Computed values

With DFT-r2SCAN, we obtain for Ca2SnO4 (Pbam) (12 GPa) a longest distance from Ca to its first shell of neighbours of 2.688 Å and a change in volume of -7.430 %.

Calculations on KNbO3 (P4mm) with MACE-MPA-0 (machine-learned potential) yield a lowest optical phonon at the zone centre (negative if imaginary) of -96.30 cm⁻¹.

Calculations on ZrSn2O6 (P-31m) (fixed ZrGe2O6 cell) with DFT-PBEsol (remark: without LO-TO splitting) yield a highest zone-center phonon of 876 cm⁻¹.

Calculations on Al6P5As (Pmm2) with DFT (LDA) yield a formation energy of -0.61 eV per atom.

With r2SCAN+rVV10, we obtain for H4SnNBr3 (R3) a formation energy of -0.75 eV per atom.

Calculations on Ti3GaN (P4/mbm) with TM yield a density of states within about 0.4 eV of the Fermi level of 0.796 states/eV per atom.

With PBEsol+U, we obtain for Mg2CdNd (Fm-3m) a highest zone-centre vibration of the computed cell of 204.9 cm⁻¹ and an energy of mixing from Mg3Nd and Cd3Nd in the Fm-3m structure of -8.480 meV/atom.

Calculations on Ag3Al (P63/mmc) with MS0 yield a calculated band gap of 0.00 eV.

Calculations on Ta2CrIr (P4/mmm) (-1.2% isotropic strain within the (001) plane) with DFT-r2SCAN yield a lattice constant a of 3.098 Å, a lattice constant c of 6.338 Å, a density of 16.54 g/cm³, a mean distance to the nearest neighbour of 2.673 Å, a shortest distance from Ta to its first shell of neighbours of 2.641 Å and a longest distance from Ta to its first shell of neighbours of 3.388 Å.

Calculations on Cr4Te5Se3 (R3) with DFT-r2SCAN yield a magnetic moment of 0.91 μB per atom.

With DFT-r2SCAN, we obtain for PdCu4Sb (F-43m) (+2.25% [001]/[110] shear strain) a mean distance to the nearest neighbour of 2.562 Å, a shortest distance from Sb to its first shell of neighbours of 2.848 Å and a longest distance from Sb to its first shell of neighbours of 3.038 Å.

With DFT-PBEsol, we obtain for BaPtTe (P63/mmc) a volume of 28.3 Å³ per atom.

With DFT-r2SCAN, we obtain for Na2LaBiSe4 (P2/m) a formation energy of -1.44 eV per atom.

With mBEEF, we obtain for LaYInZn (F-43m) a formation energy of -0.49 eV per atom.

Calculations on Ti3Pt3Ge2Sn (I-4m2) with HSEsol yield a calculated band gap of 1.45 eV.

Calculations on SnGeSi (Imm2) with AM05 (remark: doubtful: it includes the strain energy of another functional's geometry) yield a formation energy of 0.09 eV per atom.

Calculations on Ta3Ir6Cu2Au (Immm) with DFT-r2SCAN yield a calculated band gap of 0.00 eV.

With DFT-r2SCAN, we obtain for MgSiO3 perovskite (remark: without LO-TO splitting) a highest zone-center phonon of 862 cm⁻¹. Measurements on MgSiO3 (R-3) find a highest zone-centre phonon of 802 cm⁻¹ (powder, 293 K, Raman spectroscopy).

With DFT-PBEsol, we obtain for Cs3SO4Cl (P-43m) a formation energy of -1.87 eV per atom.

With DFT-PBEsol, we obtain for VWSi2C4 (P3m1) an elastic constant C33 of 439.0 GPa, an elastic constant C44 of 65.44 GPa, a Poisson's ratio (Hill average) of 0.314, a longitudinal speed of sound in a polycrystal of 7.526 km/s, a transverse speed of sound in a polycrystal of 3.922 km/s and an elastic Debye temperature of 586.7 K.

With SCAN0, we obtain for tetragonal LaVO4 (I4_1/amd) (uniaxial strain ∥ [001]: +2%) a calculated band gap of 5.48 eV. In experiments on LaVO4 (P21/c), the optical gap is 3.4 eV (roughly, from a Tauc plot that assumes an indirect gap, at room temperature, by diffuse reflectance, on a polycrystal).

With rVV10, we obtain for Sn2SiSe6 (R-3) a formation energy of -0.26 eV per atom.

With DFT-r2SCAN, we obtain for CaSnO3 (C2/m) (remark: without LO-TO splitting) a highest zone-center phonon of 706 cm⁻¹.

With r2SCAN-L, we obtain for Ti2FeIr2NiAl2 (P-4m2) a calculated band gap of 0.00 eV.